How well do first-principles methods describe Y2MoO3(SeO3)3 (P-1)?

### Volume
| source | value | notes |
|---|---|---|
| r²SCAN+rVV10 | 12.95 Å³/atom | calculated |
| DFT-r2SCAN | 13.17 Å³/atom | calculated |
| experiment | 13.04 Å³/atom | 298 K, diffraction |